According to DFT (PBE), a 2D sheet of BiSb3Se2Te4 has a valence band maximum below the vacuum level of 5.1 eV.
At the DFT (PBE) level, a neutral vacant Si site in GeSiN2O (space group Cm) (30 atoms per supercell, pure elements as reference) shows an energy of formation of 12.2 eV.
At the DFT (PBEsol) level, InTe (space group Fm-3m) shows an average volume per atom of 29 A^3/atom. In the lab, it shows a volume of 29.22 Å³/atom (diffraction).
According to DFT (PBEsol), the (110) surface of rock-salt ZrN (space group Fm-3m) (4.8 Å film) has a density of states within about 0.2 eV of the Fermi energy of 0.594 states/eV per atom.
According to DFT-LDA, a neutral vacant As site (6-fold site) in potassium tin arsenide K5SnAs3 (space group P21/c) (36 atoms per supercell, pure elements as reference) (remark: doubtful: it includes the strain energy of another functional's geometry) has an energy of formation of 1.6 eV.
At the DFT (PBE) level, the (001) surface of ferrous metasilicate (space group C2/c) (5.0 Å slab) shows a valence band maximum below the vacuum level of 5.2 eV.
At the DFT (PBE) level, ZnMg3Hg2Cd2Se8 (space group Cm) shows a mean bond length at the Zn site for 4-fold coordination of 2.508 Å and a mean bond length at the Mg site for 4-fold coordination of 2.600 Å.
At the PW91 level, a neutral Ga vacancy in GaAlN2 (space group P3m1) (36-atom cell) shows a calculated largest E_g near the Fermi energy of 1.948 eV and a calculated highest occupied to lowest unoccupied eigenvalue gap of 0.236 eV.
At the HSE06@PBE level, a (110) film of InAs (about 9 Å thick) shows an electron affinity χ of 3.8 eV.
According to PBE+D4, the (11-20) surface of BAlN2 (space group P3m1) (7.1 Å film) has a surface energy σ of 1.4 J/m².
According to DFT-LDA, a 2D sheet of r-boron nitride (space group R3m) (number of layers: 2) has a cleaving energy of 0.2 J/m².
According to r2SCAN meta-GGA, a (11-20) film of CdZn3S4 (about 8 Å thick (on the ordered crystal's own axes), with O for the outermost S) has a calculated bandgap energy of 2.4 eV.
According to DFT (PBE), C15 Ir2Y (space group Fd-3m) has a density of states within about 0.4 eV of the Fermi energy of 0.701 states/eV per atom.
According to DFT (PBE), the aluminum indium nitride AlIn5N6 (space group P31m) has a calculated bandgap energy of 0.2 eV.
According to PET-MAD-S 1.6 (machine-learned potential), the (010) surface of cadmium mercury zinc sulfide CdHgZn2S4 (space group Cm) (7.9 Å slab) has a surface energy σ of 0.3 J/m².
According to rSCAN, the (0001) surface of corundum-type indium sulfide (11.7 Å slab) has a valence band maximum below the vacuum level of 7.2 eV.